Computed values

Formula & Space group & System & Theory & Remark & Result & measured \\
\hline
(3-1-21) rhombohedral As2Be4O surface & R-3 & - & r2SCAN+rVV10 & - & surface energy 0.62 J m⁻² & - \\
cubic silver niobium sulfide (Ag3NbS4) & P-43m & (310) facet & r2SCAN & may be polar & surface energy 0.48 J m⁻² & - \\
monoclinic rhodium tin arsenide (Rh2SnAs) & P21 & (10-1) facet & r2SCAN+rVV10 & - & surface energy 0.84 J m⁻² & - \\
orthorhombic yttrium beryllium sulfide (Y2BeS4) & Pnma & - & HSE06 & - & calculated minimum direct energy gap 3.44 eV; calculated energy gap including spin-orbit interaction 3.41 eV & - \\
(010) orthorhombic CaFNOSr2 surface & Imm2 & - & r2SCAN & - & surface energy 0.58 J m⁻² & - \\
hexagonal thorium beryllium gallium silicide (Th2BeGa2Si3) & P63/mmc & (0001) facet & r2SCAN & - & E_vac − EF 4.64 eV & - \\
Li2MgCl4 & Imma & - & r2SCAN+rVV10 & - & volume 19.8 A^3/atom & - \\
hexagonal dibarium ferrite (Ba2Fe2O5) & P63/mmc & - & r2SCAN+U & - & largest atom-resolved magnetic moment 3.94 μ_B; magnetization 0.00 T; magnetic energy difference ΔE = E_other − EFM (lowest-energy other order) -292 meV per magnetic atom & BaFeO2.5 (monoclinic vacancy-ordered perovskite, P21/c): ordered moment = 3.8 μB (for Fe, 300 K, neutron powder diffraction) \\
rhombohedral Zr2Fe3Ni intermetallic & R-3m & - & r2SCAN & - & largest atom-resolved magnetic moment 2.47 μ_B; magnetization 0.00 T; spin polarization ratio at the Fermi energy (absolute value) 0.00 %; magnetic energy difference ΔE = E_other − EFM (lowest-energy other order) -57 meV per magnetic atom & - \\
triclinic gadolinium indium gallium selenide (GdIn6GaSe20) & P1 & - & r2SCAN+rVV10 & - & ΔHf -0.55 eV/atom & - \\
monoclinic zinc titanium nitride (ZnTiN2) & P21 & - & r2SCAN+rVV10 & - & G-modulus 59 GPa; Young's modulus 159 GPa & - \\
tetragonal Ca5Pd2Au intermetallic & I4/mcm & - & r2SCAN & - & net magnetic moment μ 0.00 μB per atom & - \\
monoclinic nickel iron oxide (Ni19FeO20) & C2/m & - & r2SCAN+U & - & G-modulus 103 GPa; Young's modulus 266 GPa & - \\
Na2ReO4 & I4/mmm & (001) surface & r2SCAN & - & surface energy 0.43 J m⁻² & - \\
tetragonal Ta2Os intermetallic & I4/mmm & - & r2SCAN & - & bulk elastic modulus 274 GPa & - \\
tetragonal iron nickel sulfide (Fe2Ni2S) & I4/m & - & r2SCAN & - & weighted surface energy of the Wulff shape 0.93 J m⁻²; Wulff area ratio A_{hkl}/A_total for the dominant form 55 %; flatness of the crystal's equilibrium form 1; particle elongation (Gibbs–Wulff construction) 1.19; sphericity of the equilibrium crystal shape 0.89; ΔEf (5 nm particle) 0.010 eV/atom & - \\
cubic titanium tantalum carbide (Ti3TaC4) & Pm-3m & - & r2SCAN & - & bulk elastic modulus 286 GPa & - \\
trigonal nickel indium germanide (Ni2In2Ge) & P-3m1 & (0001) facet, treated as non-magnetic & r2SCAN & - & surface energy 0.84 J m⁻² & - \\
monoclinic titanium vanadium selenide (TiVSe4) & P2/m & scheme: MBD-FI, parts: layers & HSE06+MBD-FI (on r2SCAN+rVV10's structures) & - & HSE06+MBD-FI exfoliation energy 19.8 meV/Å^2 & - \\
triclinic AsBO6Si & P1 & - & r2SCAN+rVV10, averaged at 300 K & - & average hole effective mass 4.53 m_e & - \\
monoclinic Nb9Ir26Zn9 intermetallic & C2/m & - & r2SCAN & - & ρ_calc 16.50 g/cm^3; energy above the convex hull of competing phases 46 meV/atom; atomization energy per atom 6.36 eV/atom; density of states at the Fermi energy 0.25 per eV per atom & - \\
orthorhombic bilayer calcium ruthenate (Ca3Ru2O7) & Cmc21 & (100) facet & r2SCAN & on (100), O next to Ca, H to Ca and O & r2SCAN activation energy for dissociation of adsorbed H2O 0.07 eV; ETS(H2O dissociation, r²SCAN) -0.95 eV & - \\
orthorhombic Zr2Ru5Ga2 intermetallic & Cmcm & (191) facet & r2SCAN & - & E_vac − EF 4.31 eV & - \\
tetragonal ordered Mg0.8Zn0.2O & I4/m & - & r2SCAN & - & ΔHf -2.71 eV/atom & - \\
tetragonal V6WRu intermetallic & I4/mmm & (213) facet & r2SCAN & - & surface energy 3.29 J m⁻² & - \\
tetragonal LiTb2Ni2 intermetallic & P4/mbm & - & r2SCAN & 4f moments left out & net magnetic moment μ 0.00 μB per atom & - \\
(010) orthorhombic Ba2IO4P surface & Pbcm & against: Si & HSE06, as a correction to r2SCAN+rVV10 & - & HSE06 ionization potential 6.58 eV; depth of the HSE06 conduction band minimum below the vacuum level 1.29 eV & - \\
orthorhombic copper manganese oxide (CuMnO2) & Cmcm & - & r2SCAN+U & - & G-modulus 45 GPa; Young's modulus 122 GPa & - \\
Mg3BeGa5 & P321 & (11-22) surface, slab: large & the study of adsorption in BEEF-vdW (on RPBE's structures) & - & standard deviation of the chlorine adsorption energy over the BEEF-vdW ensemble 0.16 eV; standard deviation σ_BEEF of the binding energy of adsorbed OH 0.31 eV; σ_BEEF-vdW(ΔE_ads(Cl) − ΔE_ads(OH)) 0.23 eV & - \\
CaZrN2 & C2/c & neutral N vacancy, N-rich & r2SCAN & - & E_f 2.62 eV & - \\
KAgGeF6 & P321 & - & HSE06 & - & net magnetic moment μ 0.00 μB per atom & - \\
tetragonal GeO5W & P4/n & - & r2SCAN & - & ρ_calc 6.53 g/cm^3; energy above the convex hull of competing phases 47 meV/atom; atomization energy per atom 5.78 eV/atom & - \\